monoclinic MgCd$_2$ZnTe$_4$ (space group #6), at 6 gigapascals by r2SCAN -> longest distance from Zn to its first shell of neighbours 2.602 Å, change in volume -10.66 %
rhombohedral GaAl$_2$InO$_6$ (space group #146), under +0.75% shear between [1$\bar{1}$00] and [0001] by PBEsol (remark: doubtful) -> hole mass (harmonic mean over directions) 1.829 m_e
tetragonal MnFeNi$_6$ (space group #123) by PBE -> formation energy -0.1 eV per atom
hexagonal MgZn$_2$O$_3$ (space group #186), +2.4% strain applied along the [1$\bar{1}$00] axis by rigid-ion Morse (force field) -> energy relative to the unstrained cell 1.971 meV/atom, uniaxial stress, positive in tension 2.291 GPa
InS (space group Pnnm), +3.6% biaxial strain in the (100) plane by GW (G₀W₀@PBE) -> calculated smallest direct gap 2.088 eV [experiment: unstrained InS (Pnnm): smallest direct gap = 2.45 eV (single crystal, 290 K, electroreflectance)]
tetragonal Ba$_3$TaTi$_2$O$_9$ (space group #123) by PBE (remark: doubtful) -> spin polarisation near the Fermi level 17.59 %
orthorhombic GeAs$_2$S$_2$Te$_2$ (space group #44), at 1 gigapascals by PBEsol -> volume 23 Å³ per atom
LiNiO6I (space group P312) by GW (G₀W₀@PBE) -> calculated band gap 2.4 eV
MnCoCl2Br2 (space group C2/m) by rVV10 (remark: not the ground state) -> mean distance from the Co site to its 6 nearest neighbours 2.535 Å
hexagonal WMoS$_2$Se$_2$ (space group #187), (0001) plane strained biaxially by +3.6%, remaining dimensions unchanged by PBE+D3(BJ) (remark: without LO-TO splitting) -> highest zone-center phonon frequency 433 cm⁻¹
orthorhombic Hf$_2$TiVN$_4$ (space group #65), +2% (001) biaxial strain by SCAN (remark: doubtful) -> density of states within about 0.2 eV of the Fermi level 0.295 states/eV per atom, spin polarisation near the Fermi level -40.58 %, largest spin moment on one atom 2.138 μB, energy relative to the unstrained cell 14.95 meV/atom, mean in-plane stress, positive in tension 11.04 GPa
hcp Cu by PET-MAD-S 1.6 (machine-learned potential) -> bulk modulus 138 GPa [experiment: Cu (Fm-3m): bulk modulus = 140 GPa (293 K, soft)]